Simulation summary

When trigonal La<sub>2</sub>O<sub>2</sub>Se (lanthanum oxyselenide) in P-3m1 (temperature: 300) is calculated with Boltzmann equation in r2SCAN, the BTE-calculated mean phonon thermal conductivity κ<sub>ph</sub> at 300 K using the r²SCAN functional is 9.93 W m⁻¹ K⁻¹, the lowest directional κ<sub>L</sub> at 300 K (r2SCAN) is 8.55 W m⁻¹ K⁻¹, the max-to-min anisotropy ratio of the phonon thermal conductivity at 300 K from r²SCAN BTE calculations is 1.24, the mean relative spectral width of the phonon modes at 300 K from Boltzmann transport theory at the r²SCAN level is 1.73 % and the wave-like tunneling fraction of the lattice thermal conductivity at 300 K from the Boltzmann transport equation with r2SCAN is 1.26 %.

We ran HSE06 on rhombohedral Tl<sub>3</sub>MnO<sub>6</sub> in R-3 and found that its theoretical band-gap energy is 0.00 eV.

When rhombohedral HgGa<sub>4</sub>As<sub>4</sub>S in R3m is calculated with HSE06, the BTE-calculated a-axis lattice thermal conductivity κ<sub>L</sub> at T = 300 K at the HSE06 level is 9.16 W m⁻¹ K⁻¹, the bb component of the lattice thermal conductivity tensor at 300 K (BTE with HSE06 force constants) is 9.16 W m⁻¹ K⁻¹, the κ<sub>L</sub>,c (300 K, BTE, HSE06) is 1.74 W m⁻¹ K⁻¹, the phonon mean-free-path at a normalised accumulated thermal conductivity of 0.5 at 300 K (Peierls–Boltzmann equation, HSE06) is 30.6 nm, the isotropic average of κ<sub>l</sub> at 300 K in the absence of isotopic disorder (HSE06 Boltzmann transport calculation) is 6.78 W m⁻¹ K⁻¹ and the 4ph share of the total scattering rate of heat-carrying phonons at 300 K (HSE06 phonon BTE) is 15.0 %.

We ran HSE06 on tetragonal Mg<sub>14</sub>HgCdO<sub>16</sub> in P4/mmm and found that its theoretical band-gap energy is 2.89 eV.

We ran Boltzmann equation in PET-MAD, on a structure that the potential relaxed and DFT didn't on MgSiN2 in Pna21 (temperature: 300) and found that its mean lattice thermal conductivity κ<sub>L</sub> at 300 K (BTE, machine learning potential) is 48.53 W m⁻¹ K⁻¹, its highest principal lattice thermal conductivity at 300 K from the Peierls–Boltzmann equation with a machine-learned force field is 49.84 W m⁻¹ K⁻¹, its κ<sub>L</sub> along the lowest-κ direction at 300 K (MLIP, BTE) is 46.24 W m⁻¹ K⁻¹, its lattice thermal conductivity anisotropy ratio κ<sub>max</sub>/κ<sub>min</sub> at 300 K (BTE, machine-learned potential) is 1.08, its average lattice thermal conductivity without isotope scattering at 300 K from the Boltzmann transport equation with a machine-learned interatomic potential is 50.58 W m⁻¹ K⁻¹ and its MLIP-BTE average phonon linewidth normalized by frequency at 300 K is 0.47 %.

When orthorhombic Y<sub>2</sub>GaS in Cmcm (temperature: 300) is calculated with Boltzmann equation in PBEsol (remark: without scattering by electrons; metallic, and in good metals electrons carry most of the heat; the lattice part leaves out scattering by electrons, so may be too high), the average phonon thermal conductivity at 300 K from Boltzmann transport with the PBEsol functional is 11.04 W m⁻¹ K⁻¹, the phonon thermal conductivity κ<sub>ph</sub> in the direction where it is lowest, from the Boltzmann equation with the PBEsol functional at 300 K is 5.82 W m⁻¹ K⁻¹ and the PBEsol-BTE phonon thermal conductivity anisotropy factor (maximum/minimum) at T = 300 K is 2.59.

When Mn$_{2}$YB$_{6}$ in Immm is calculated with r2SCAN, the bulk modulus B<sub>0</sub> is 207 GPa.

When hexagonal Ca<sub>3</sub>GaN<sub>3</sub> in P6<sub>3</sub>/m is calculated with Boltzmann equation in the hybrid HSE06, the coherence (tunnelling) conductivity normalised to total κ<sub>L</sub> at 300 K (HSE06 + BTE) is 3.77 %, the lattice thermal conductivity anisotropy ratio κ<sub>max</sub>/κ<sub>min</sub> at 300 K (BTE, HSE06) is 1.25, the LTC in the most thermally resistive direction at 300 K from the phonon Boltzmann equation at the HSE06 level is 6.76 W m⁻¹ K⁻¹, the HSE06 mean relative line width of the phonon modes at 300 K from the Peierls-Boltzmann equation is 1.56 % and the average lattice thermal conductivity at 300 K (HSE06) is 7.3 W m⁻¹ K⁻¹.

When tetragonal CaCu<sub>2</sub>O<sub>4</sub> in I4<sub>1</sub>/a is calculated with r2SCAN, the bulk modulus B<sub>0</sub> is 132 GPa.

We ran HSE06 on orthorhombic Na<sub>5</sub>YO<sub>4</sub> in Pbca and found that its theoretical direct gap E<sub>g</sub>^dir is 3.88 eV, its D<sub>calc</sub> is 2.81 g/cm3 and its energy relative to the most stable decomposition products is 45 meV per atom.

When rhombohedral InCr<sub>3</sub>Re<sub>2</sub>Se<sub>8</sub> in R-3m is calculated with r2SCAN, the theoretical band-gap energy is 0.00 eV.

When tetragonal MgZn<sub>4</sub>Se<sub>5</sub> in I-4 is calculated with r2SCAN, an upper bound, the E<sub>nonpolar</sub> − E<sub>polar</sub> is 0.0 meV per atom and the barrier height ΔE for switching the polarization from +P to −P is 0.0 meV per atom.

We ran r2SCAN on CrB-type yttrium monosilicide (111) in Cmcm and found that its E<sub>surf</sub> is 1.16 J/m^2.

When orthorhombic NaMgVO<sub>4</sub> in Pnma is calculated with r2SCAN+U, the total (electronic + ionic) dielectric constant is 17.6.

When orthorhombic Cu<sub>2</sub>GeTeS<sub>2</sub> in Imm2 is calculated with r2SCAN+rVV10, the bulk modulus B<sub>0</sub> is 75 GPa.

We ran r2SCAN on orthorhombic perovskite neodymium cobaltate (100) (non-spin-polarized) and found that its E<sub>surf</sub> is 1.67 J/m^2.

We ran r2SCANh on monoclinic InAsTe<sub>3</sub> in P2<sub>1</sub>/m and found that its theoretical band-gap energy is 0.34 eV.

We ran r2SCAN+rVV10 on MgCd2ZnTe4 in I-4 and found that its cell volume per atom is 32.5 A^3/atom.

When orthorhombic Ga<sub>5</sub>P<sub>3</sub>Se<sub>3</sub> in Pmm2 is calculated with r2SCAN+rVV10, the bulk modulus B<sub>0</sub> is 63 GPa.

When rhombohedral MgTiF<sub>6</sub> (magnesium fluorotitanate) in R-3 is calculated with QSGW, the E<sub>g</sub>^dir (QSGW) is 11.29 eV.

When the (010) surface of KBiO2 in C2/c is calculated with r2SCAN, the E<sub>surf</sub> is 0.20 J/m^2.

When ZrZn2 (Fd-3m) is measured, the saturation magnetisation is 0.04 T. We ran r2SCAN on C15 ZrZn<sub>2</sub> and found that its maximum on-site magnetic moment is 0.70 μ_B, its net magnetization is 0.26 T, its Fermi-level spin polarization magnitude is 12 % and its magnetic energy difference ΔE = E<sub>other</sub> − E<sub>FM</sub> (lowest-energy other order) is 51 meV per magnetic atom.

When orthorhombic InS in Pnnm is calculated with Boltzmann equation in r2SCAN+rVV10, the wave-like tunneling fraction of the lattice thermal conductivity at 300 K from the Boltzmann transport equation with r2SCAN is 1.68 %, the max-to-min anisotropy ratio of the phonon thermal conductivity at 300 K from r²SCAN BTE calculations is 2.36, the minimum principal component of κ<sub>ph</sub>(300 K) from the BTE at the r²SCAN level is 3.58 W m⁻¹ K⁻¹, the mean relative spectral width of the phonon modes at 300 K from Boltzmann transport theory at the r²SCAN level is 1.90 % and the BTE-calculated mean phonon thermal conductivity κ<sub>ph</sub> at 300 K using the r²SCAN functional is 5.95 W m⁻¹ K⁻¹.

When orthorhombic Tl<sub>2</sub>TeS<sub>3</sub> in Pnma is calculated with r2SCAN, the bulk modulus B<sub>0</sub> is 17 GPa.

When orthorhombic TiTa<sub>4</sub>B<sub>6</sub> (010) in Cmmm is calculated with r2SCAN, the work function is 4.84 eV.

When FeS2O6 in P-1 is calculated with r2SCAN+U, the formation energy from the elements is -1.44 eV atom⁻¹.

As measured, ZnSnAs2 (I-42d) has a band gap of 0.7 eV (polycrystal, thermal gap from Arrhenius slope of high-temperature conductivity). When chalcopyrite ZnSnAs2 in I-42d is calculated with HSE06, the theoretical direct gap E<sub>g</sub>^dir is 0.76 eV.

When rhombohedral Zr<sub>2</sub>NiAl<sub>3</sub> (10-14) in R-3m is calculated with r2SCAN, the E<sub>surf</sub> is 2.04 J/m^2.

Experiment gives CdS (F-43m) an electron mobility of 20 cm²/(V s) (sphalerite). When zincblende cadmium(II) sulfide in F-43m is calculated with AMSET without the carriers' screening of phonons (r2SCAN's bands fitted to HSE06's, with spin-orbit coupling), the electron mobility at 300 K (AMSET) is 261 cm²/(V s), the peak n-type thermoelectric power factor S²σ at 300 K from AMSET is 2.1 μW/(cm K²), the thermoelectric power from AMSET for 10¹⁹ electrons/cm³ at 300 K is -103 μV K⁻¹, the ZT at optimal n-type doping (T = 300 K, assumed κ<sub>L</sub>) is 0.06, the electron drift mobility along the second-best axis at T = 300 K from AMSET is 261 cm²/(V s) and the 1/τ<sub>POP</sub> (electrons, pure crystal, 300 K) is 34.6 per ps.

We ran HSE06 on monoclinic Ac(CN<sub>2</sub>)Cl in P2<sub>1</sub>/m and found that its formation energy from the elements is -1.37 eV atom⁻¹.

We ran r2SCAN+rVV10 on alpha-magnesium pyrovanadate (010) in P2<sub>1</sub>/c and found that its E<sub>surf</sub> is 0.79 J/m^2.

We ran r2SCAN on hexagonal Zr<sub>5</sub>BSb<sub>3</sub> in P6<sub>3</sub>/mcm and found that its intermediate-to-maximum principal plasma frequency ratio is 0.81, its solar absorptance of a flat surface is 45 %, its visible light transmission (VLT) at 200 nm film thickness is 0.00 %, its −Re(ε)/Im(ε) at a wavelength of 555 nm is 0.00, its reflectivity at 555 nm is 51 % and its polarization-dependent reflectance difference (555 nm) is 8 points.